Calculated properties

Calculations on monoclinic copper germanium sulfide (space group Cc) with B3LYP yield a polycrystalline shear modulus G of 33.8 GPa, a Young's modulus (isotropic average) of 85.8 GPa, an effective isotropic Poisson ratio of 0.268, an elastic tensor component C11 of 115 GPa, an elastic tensor component C12 of 36.9 GPa and an elastic tensor component C13 of 29.9 GPa.

Calculations on scheelite calcium tungstate with B3LYP yield a polycrystalline shear modulus G of 35.2 GPa, a Young's modulus (isotropic average) of 91.4 GPa, an effective isotropic Poisson ratio of 0.297, an elastic tensor component C11 of 136 GPa, an elastic tensor component C12 of 51.2 GPa and an elastic tensor component C13 of 46.1 GPa. In experiments on CaWO4 (I41/a), the shear modulus is 37.18 GPa (tetragonal, 295 K, Hill average of single-crystal elastic constants), the Young's modulus is 96 GPa, the Poisson's ratio is 0.299 (tetragonal, 293 K, Hill average of single-crystal elastic constants), the C11 is 141 GPa (scheelite, single crystal, 298 K), the C12 is 55.4 GPa (single crystal, 293 K) and the C13 is 50.4 GPa (single crystal, 293 K).

With PBE0, we obtain for zinc-blende InSb (space group F-43m) a polycrystalline shear modulus G of 24.3 GPa, a Young's modulus (isotropic average) of 61.7 GPa, an effective isotropic Poisson ratio of 0.272, an elastic tensor component C11 of 67.0 GPa, an elastic tensor component C12 of 34.2 GPa and an elastic tensor component C13 of 34.2 GPa. When it is measured, the shear modulus is 24.2 GPa (zincblende, isotropic polycrystal average), the Young's modulus is 61.9 GPa (zincblende, isotropic polycrystal average), the Poisson's ratio is 0.27 (sphalerite), the C11 is 67.2 GPa (single crystal, 298 K, adiabatic) and the C12 is 37.88 GPa (single crystal, 0 K, ultrasonic pulses).

With revTPSS, we obtain for Zn₂Ca (space group Imma) a polycrystalline shear modulus G of 28.0 GPa, a Young's modulus (isotropic average) of 71.0 GPa, an effective isotropic Poisson ratio of 0.268, an elastic tensor component C11 of 118 GPa, an elastic tensor component C12 of 13.8 GPa and an elastic tensor component C13 of 36.4 GPa.